DFT results

WC run on SnGe (space group F-43m) (remark: doubtful) finished: density of states N(E) averaged over approximately EF ± 0.2 eV = 0.049 states/eV per atom
GW (G0W0@PBEsol) run on alpha-quartz-type CO2, at 7.5 GPa finished: calculated energy band gap = 9.2 eV
HSE06@PBE run on CaO6Sn2Sr (space group P4/mmm), at 3 GPa finished: calculated smallest direct gap = 4.029 eV
DFT-LDA run on Heusler YAu2In (space group Fm-3m) finished: atomic volume = 20 Å3/atom; vs experiment: volume = 20.47 Å³/atom (diffraction)
GGA-PBE run on TeMoO6 (space group P4/mmm) (remark: doubtful: it includes the strain energy of another functional's geometry) finished: formation energy from the elements = -1.3 eV per atom
DFT-LDA run on B2 FeV finished: magnetization M = 0.4 Bohr magnetons per atom; vs experiment: net moment = 0.41 μB/atom (roughly)
GGA-PBE run on BF4InSe (space group F-43m) finished: lattice parameter along the a axis = 7.405 angstrom, ρ = 4.589 g/cm3, mean NN distance = 1.885 angstrom
DFT-LDA run on YGa2 (space group P6/mmm) (remark: without LO-TO splitting) finished: highest-frequency Γ mode without LO–TO splitting = 285 cm-1
r²SCAN run on AlIn2Sb3 (space group Imm2), in the unit cell of Ga2AlSb3 finished: frequency of the lowest Γ-point optical mode (negative values denote imaginary frequencies) = 30.13 cm-1
GGA-PBEsol run on Li7MnAs4 (space group P-42m) finished: density of states N(E) averaged over approximately EF ± 0.4 eV = 0.257 states/eV per atom, spin polarisation near the Fermi level = 72.35 %, largest on-site spin moment = 2.282 μB
SCAN run on GaN2Sc (space group P3m1), +4.5% (11-20) biaxial strain, out-of-plane dimension fixed (remark: doubtful) finished: orientationally averaged effective hole mass (harmonic average) = 0.943 m_e
HSE run on Ca2In2O5 (space group C2/c) finished: calculated energy band gap = 2.5 eV
PBE+D3 run on MgZnF4 (space group Cmmm) finished: atomic volume = 12 Å3/atom
HSE run on defect pyrochlore AgO3Ta, biaxial ε∥ = +1.2%, (110) plane finished: calculated energy band gap = 2.4 eV
r²SCAN run on As3BGa2 (space group P3m1), biaxial ε∥ = +2%, (0001) plane finished: atomic volume = 20 Å3/atom
GGA-PBEsol run on L12 NbRu3 finished: density of states N(E) averaged over approximately EF ± 0.2 eV = 1.102 states/eV per atom, mean magnitude of the group velocity on the Fermi surface = 4.840 10⁵ m/s, Hill shear modulus = 148.0 GPa, isotropic Young's modulus in the Voigt–Reuss–Hill (VRH) scheme = 380.8 GPa, C11 = 435.9 GPa, C12 = 227.7 GPa